Mo6CoSe8 [R-3]
functional: DFT (PBE)
calculated energy gap: 0.00 eV

rhombohedral GeSi₂N₄ [R3m], at 2.5 GPa
functional: HSE06@PBE
calculated energy gap: 4.00 eV

FePd [R-3m], spins alternating (10-11) planes
functional: r2SCAN meta-GGA
calculated energy gap: 0.00 eV

trigonal MgCd₂ZnS₄ [P3m1]
functional: GW (G0W0 from PBE)
calculated energy gap: 2.65 eV

tetragonal Rh₃Al₄ [I4/mmm]
functional: DFT (PBE)
calculated energy gap: 0.00 eV

zincblende GeC [F4̄3m], -2% biaxial strain in the (001) plane
functional: GFN1-xTB (tight binding)
calculated energy gap: 3.15 eV

monoclinic LuScSi₂O₇ [C2], at 8 GPa
functional: r2SCANh
calculated energy gap: 6.52 eV

tetragonal TaNbO₅ [I4mm]
functional: PBE0@PBE
calculated energy gap: 3.83 eV

AlBP2 [Pm], -0.5% uniaxial strain along [001]
functional: PBE0@PBE
calculated energy gap: 2.06 eV

monoclinic In₅Sn [C2/m], +1.5% biaxial strain in the (010) plane
functional: DFT (PBE)
calculated energy gap: 0.00 eV

2H-SiC, -1% biaxial strain in the (0001) plane
functional: GW (G0W0 from PBE)
calculated energy gap: 3.01 eV
expt.: unstrained SiC (2H, P63mc): band gap 3.2 eV

trigonal In₃Al₃N₄P₂ [P3m1]
functional: r2SCAN meta-GGA
calculated energy gap: 0.00 eV

tetragonal BaScAg₂Sb₄ [P4mm]
functional: DFT-LDA
calculated energy gap: 0.00 eV

TiGeSiN4 [Cm], on the lattice of SnGeSiN4
functional: DFT (PBEsol)
calculated energy gap: 0.18 eV

SnGeSi8C10 [R3m]
functional: GFN1-xTB (tight binding)
calculated energy gap: 2.04 eV

monoclinic CdZrTa₂O₈ [Cm]
functional: HSE06@PBE
calculated energy gap: 4.90 eV

cubic Sr₂GaSbO₆ [Fm3̄m]
functional: HSE06@PBE
calculated energy gap: 2.80 eV
expt.: Sr2GaSbO6 (B-site ordered tetragonal double perovskite, I4/m): band gap 3.83 eV (powder, 300 K, diffuse reflectance)

La2MnSiO6 [P4/mmm]
functional: DFT (PBE)
calculated energy gap: 0.00 eV

InAlN2 [P3m1], at 6 GPa
functional: HSE06 hybrid DFT
calculated energy gap: 2.09 eV
expt.: Al0.5In0.5N (alloy, wurtzite, P63mc): optical gap 2.56 eV (film, sputtered on sapphire, degenerate n-type 10^20-10^21 cm-3, Burstein-Moss shifted)

gamma-MoC, at 3 GPa
functional: DFT-LDA
calculated energy gap: 0.00 eV
expt.: MoC (NaCl type, Fm-3m) at ambient pressure: band gap 0 eV (a metal, no gap)

HfSn2TiO8 [C2/m]
functional: r2SCAN0
calculated energy gap: 4.90 eV

ScInO3 [Pm-3m]
functional: DFT (PBEsol)
calculated energy gap: 0.00 eV

zincblende GaN, +2.25% uniaxial strain along [111]
functional: GW (G0W0 from LDA)
calculated energy gap: 2.56 eV
expt.: unstrained GaN (zincblende, F-43m): band gap 3.3 eV (0 K, direct)

tetragonal Pb₂CGe [P4̄m2], +0.75% shear strain between [001] and [100]
functional: DFT (PBE)
calculated energy gap: 0.00 eV